Calculated properties

monoclinic Li₂Zn₂AsP in Cm / HSE06 / computed smallest valence-to-conduction band gap at the same k-point: 1.758 eV
rhombohedral Hf₃TeSe₈ in R3̄m / HSE06 / computed smallest valence-to-conduction band gap at the same k-point: 1.659 eV / reciprocal of the direction-averaged inverse hole effective mass: 0.457 m0
monoclinic YCuTe₂ in P2/m / M05 / computed smallest valence-to-conduction band gap at the same k-point: 1.950 eV
α-lithium iodate, +1.6% biaxial strain in the (0001) plane, other dimensions held / r²SCAN / computed smallest valence-to-conduction band gap at the same k-point: 4.476 eV
orthorhombic Sc₂AlN₃ in Immm, at 6 GPa / LDA / computed smallest valence-to-conduction band gap at the same k-point: 1.427 eV
rhombohedral Ba₄CaSe₅ in R3̄m / DD-RSH-CAM / computed smallest valence-to-conduction band gap at the same k-point: 3.420 eV
monoclinic Mg₃ZnO₄ in C2/m, at 4.5 GPa / HSEsol / computed smallest valence-to-conduction band gap at the same k-point: 5.757 eV
tetragonal YAlV₂O₈ in I4̄ / HSE06 / computed smallest valence-to-conduction band gap at the same k-point: 3.589 eV
rhombohedral ScBiSbInO₆ in R3, at 2 GPa / HSE06 / computed smallest valence-to-conduction band gap at the same k-point: 4.197 eV
hexagonal NbCuSe₂ in P6₃mc / HSE06 (remark: doubtful) / computed smallest valence-to-conduction band gap at the same k-point: 1.548 eV
cubic SrY₂O₄ (strontium yttrium oxide) in Fd3̄m, on the lattice of SrIn2O4 / r²SCAN / computed smallest valence-to-conduction band gap at the same k-point: 4.941 eV; vs observed: unstrained SrY2O4 (Pnma): band gap 6.1 eV (vacuum-ultraviolet reflectance)
hexagonal SrTe (strontium telluride) in P6₃/mmc, +1.2% uniaxial strain along [11-20] / GW (G0W0@r2SCAN) / computed smallest valence-to-conduction band gap at the same k-point: 3.538 eV; vs observed: unstrained SrTe (Fm-3m): smallest direct gap 3.6 eV (optical spectroscopy)
rhombohedral SrLa₂ZrO₆ in R3̄ / r2SCAN+rVV10 / computed smallest valence-to-conduction band gap at the same k-point: 4.723 eV
tetragonal AlP (aluminum phosphide) in P4₂/mnm / HSE06 / computed smallest valence-to-conduction band gap at the same k-point: 2.599 eV; vs observed: AlP (zincblende, F-43m): smallest direct gap 3.62 eV (300 K, excitonic gap, photoluminescence)
rhombohedral CdAlAsSe in R3m / PBEsol0 / computed smallest valence-to-conduction band gap at the same k-point: 2.534 eV
tetragonal ZnAl₂SnSb₄ in I4̄2m / r²SCAN / computed smallest valence-to-conduction band gap at the same k-point: 0.848 eV
NaCaLuH6 in P-6, -1.5% biaxial strain in the (0001) plane / PBEsol / computed smallest valence-to-conduction band gap at the same k-point: 3.495 eV
hexagonal NaBeP in P6̄m2 / TASK / computed smallest valence-to-conduction band gap at the same k-point: 3.056 eV
monoclinic In₃GaAlAs₅ in Cm, on the lattice of In3GaAlP5 / PBE0 / computed smallest valence-to-conduction band gap at the same k-point: 2.211 eV
trigonal GaSnSe₃ in P3̄1m, -0.75% biaxial strain in the (0001) plane / HSE06+D3(BJ) / computed smallest valence-to-conduction band gap at the same k-point: 1.121 eV / ΔE vs. the undeformed cell: 1.377 meV atom⁻¹ / average in-plane stress (tensile positive): -1.196 GPa
Ba2SrZnS4 in P2/m / r²SCAN / computed smallest valence-to-conduction band gap at the same k-point: 2.039 eV
rhombohedral AgNaSn₂Br₆ in R3 / HSE06 / computed smallest valence-to-conduction band gap at the same k-point: 3.539 eV
Cd3HgSTe3 in Pm / HSE06 / computed smallest valence-to-conduction band gap at the same k-point: 0.906 eV
ferroelectric lithium niobate in R3c, +1.2% uniaxial strain along [0001] / GW (G0W0@HSE06) / computed smallest valence-to-conduction band gap at the same k-point: 5.634 eV; vs observed: unstrained LiNbO3 (R3c): smallest direct gap 4.0 eV (single crystal, 298 K, direct transition)